Simulation summary

formula; symmetry; system; method; remark; result; lab value
Fr2SnH6; P-3m1; -; GGA-PBEsol; -; lowest zone-centre optic mode frequency (negative when imaginary) 45.76 cm^-1; -
ordered HgSn0.5Ge0.5P2; I-4, tetragonal; -; HSE03; -; "calculated smallest valence-to-conduction band gap at the same k-point 0.445 eV; m_h* (harmonic average over directions) 0.088 m_e"; -
MoAl2SbO8; Cmmm, orthorhombic; -; GGA-PBEsol; not the ground state; maximum site-projected spin moment 0.814 Bohr magnetons; -
SrZnO2; R-3m; +2% biaxial strain in the (10-10) plane; HSE; -; strain along the (10-10) plane normal -1.923 %; -
Fe2ZrGe2; I4/mmm, tetragonal; -; GGA-PBEsol; doubtful; "unit-cell parameter a 3.792 Å; c lattice constant 10.10 Å; mean Ge-site bond distance (CN = 5) 2.330 Å"; -
NiMo7; P4/mmm, tetragonal; -; WC; -; average DOS within approximately ±0.2 eV of the Fermi level 0.884 states/eV per atom; -
NaAlSe2; I-42d; -; GGA-PBEsol; -; "lowest zone-centre optic mode frequency (negative when imaginary) 55.01 cm^-1; orientationally averaged electronic relative permittivity ε_r,∞ 4.869; direction-averaged n(0) 2.207; extraordinary minus ordinary refractive index -0.005"; -
Mn5CoSi6; Immm, orthorhombic; -; GGA-PBEsol; not the ground state; net magnetic moment μ 0.66 μB/atom; -
SrBiFeSnO6; R3; on the lattice of SrBiFeTiO6; LDA+U; -; net magnetic moment μ 0.50 μB/atom; -
AuAgSn4; R-3m; -; GGA-PBEsol; -; volume 24.8 Å^3/atom; -
BeCu2GeS4; I-4, tetragonal; -1.5% biaxial strain in the (001) plane; HSE; -; calculated band gap 2.46 eV; -
Ga2B2P3Sb; R3m, rhombohedral; +4.5% biaxial strain in the (0001) plane, other dimensions held; TASK; -; electron effective mass m* 0.17 m_e; -
Cu8Pb; I4/mmm, tetragonal; -; r²SCAN; -; volume 13.1 Å^3/atom; -
TaHg5; P4/mmm, tetragonal; -; TM; -; volume 21.0 Å^3/atom; -
Na2MoF6; P-31m, trigonal; +0.75% biaxial strain in the (10-10) plane; GGA-PBEsol; -; "average DOS within approximately ±0.2 eV of the Fermi level 0.880 states/eV per atom; spin polarisation in the vicinity of the Fermi level 100 %; maximum site-projected spin moment 1.688 Bohr magnetons"; -
Cu2CdSnSe4 (copper cadmium tin selenide); Ama2, orthorhombic; -; GGA-PBEsol; -; volume 24.1 Å^3/atom; Cu2CdSnSe4 (I-42m): volume = 24.26 Å³/atom (diffraction)
TiVMo2O6; R3, rhombohedral; +2% uniaxial strain along [0001]; GGA-PBEsol; -; "average DOS within approximately ±0.2 eV of the Fermi level 0.548 states/eV per atom; maximum site-projected spin moment 0.910 Bohr magnetons"; -
ordered SnS0.2Te0.8; Imm2, orthorhombic; +3% biaxial strain in the (100) plane, other dimensions held; PET-MAD-S 1.6 (machine-learned potential); -; "total energy per atom referenced to zero strain 14.38 meV per atom; mean biaxial stress (tension positive) 1.984 GPa"; -
MgZrRhIn; F-43m, cubic; -; HSE; -; electron effective mass m* 0.62 m_e; -
ordered In0.75Al0.25P0.5As0.5; P3m1, trigonal; -; PBE0; -; calculated band gap 1.77 eV; -
RhSn2; Cmce, orthorhombic; +1% biaxial strain in the (010) plane; SCAN; -; average DOS within approximately ±0.4 eV of the Fermi level 0.346 states/eV per atom; -
OsO4; I-42m; at 1 GPa; HSE06+D3; -; (V − V_0)/V_0 -9.320 %; -
LuVAsO; Pmma, orthorhombic; -; r²SCAN; -; volume 17.9 Å^3/atom; -
Ta3W; Immm, orthorhombic; +5.4% shear strain between [100] and [010]; r²SCAN; -; "average DOS within approximately ±0.2 eV of the Fermi level 0.884 states/eV per atom; average Fermi velocity 4.979 10⁵ m/s; total energy per atom referenced to zero strain 9.263 meV per atom; τ_shear 3.134 GPa"; -
Ba3SrGe2O6; P-3m1; -; HSE; -; "calculated smallest valence-to-conduction band gap at the same k-point 3.225 eV; m_h* (harmonic average over directions) 0.954 m_e"; -
RbSc5Te4Se4; Cm, monoclinic; +3.6% biaxial strain in the (001) plane; revPBE0; -; calculated smallest valence-to-conduction band gap at the same k-point 2.379 eV; -
SrGaSiH; P3m1; +1.2% biaxial strain in the (10-10) plane; HSE; -; calculated band gap 0.93 eV; -
HfTa2TiO8; P2/m; at 2.5 GPa; TASK; -; net magnetic moment μ 0.17 μB/atom; -
Mg2NiCd; Fm-3m, cubic; on the lattice of Mg2NiCu; r²SCAN; -; net magnetic moment μ 0.00 μB/atom; -
MnFe5Ga4; P4/mmm; +3.38% shear strain between [100] and [001]; PBEsol+SOC; -; net magnetic moment μ 0.44 μB/atom; -
MgHgZnTe3; Imm2; +1.8% shear strain between [010] and [001]; GGA-PBEsol; -; electron effective mass m* 0.07 m_e; -
TiHf2VO8; C222, orthorhombic; +2% biaxial strain in the (100) plane, other dimensions held; r²SCAN; -; calculated band gap 0.00 eV; -